Simulation summary

## YS, (001)-cut slab, ≈11-Å-thick layer
HSE06 results
remark: doubtful: this k-mesh is coarse for a metal
WF: 2.09 eV

## trigonal ZrSnS₄ in P3̄m1, substitutional Ti impurity at the Zr site, 1 in every 4 substituted
r2SCAN results
remark: doubtful: it includes the strain energy of another functional's geometry
substitution energy: 1.12 eV

## trigonal GaAlN₂ in P3m1, (112̄0) surface, 9.4-Å-thick slab
HSE06@PBE results
computed band gap Eg: 3.64 eV

## orthorhombic Sb₂Se₃ in Pnma, two-dimensional (2D) nanosheet, 2-layer-thick film
PBE+D3 results
remark: doubtful
effective mass of electrons: 0.19 m_0

## rhombohedral GaAl₃PAs₃ in R3m, neutral antisite Al on the As sublattice (next to 3 Al and 1 Ga), 32-atom supercell, referenced to the pure elements
PBE results
formation energy: 2.94 eV

## trigonal CdHgS₂ in P3m1, (112̄0) surface, 8.4-Å-thick slab
HSE06@PBE results
computed minimum direct energy gap: 2.150 eV

## WSiC2 in P63mc, neutral W vacancy, 32-atom cell
PBEsol results
density of states within about 0.4 eV of the Fermi energy: 0.352 states/eV per atom

## PbGeSi in C2
PBE results
computed band gap Eg: 0.00 eV

## orthorhombic MoCr₂Si₆ in C222, (001) surface, 12.9-Å-thick slab
PET-OMat-S (machine-learned potential) results
surface energy per unit area: 1.65 J/m²

## Al, (111) surface, 16.2-Å-thick slab
MS2 results
WF: 3.96 eV
lab value: work function = 4.25 eV (fcc, (111) face)

## cubic Ta₃Nb in Fm3̄m, neutral vacancy on the Ta sublattice (next to 4 Nb and 4 Ta), supercell of 32 atoms
r2SCAN+rVV10 results
density of states within about 0.4 eV of the Fermi energy: 1.120 states/eV per atom

## trigonal MgZnO₂ in P3m1, (112̄0) surface, 9.8-Å-thick slab
HSE06@PBE results
E_vac − E_CBM: 3.36 eV